Computed values

formula & symmetry & case & method & remark & result & experiment \\
\hline
CdO₆Se₂Tl₂ & R3̄m & - & revTPSS & - & calculated band gap 3.07 eV & - \\
rhombohedral double perovskite Ba₂BiO₆Ta & - & +1.6% isotropic strain within the (101̄0) plane & HSE06@PBE & doubtful: the cells may differ in a second way, such as a distortion that only some of them made, so their differences needn't come from the stated change & calculated lowest direct bandgap 3.567 eV & Ba2BiO6Ta (R-3): band gap 3.2 eV (film, 40 nm, optical absorption) \\
LaPrCl₆ (lanthanum praseodymium chloride) & P6̄ & - & r2SCAN & - & magnetization M 0.25 μ_B/atom & - \\
AlAsGaSb & R3m & - & PET-MAD-S 1.6 (machine-learned potential) & - & minimum optical phonon frequency ω_min at the Γ point (imaginary modes negative) 60.27 cm-1 & - \\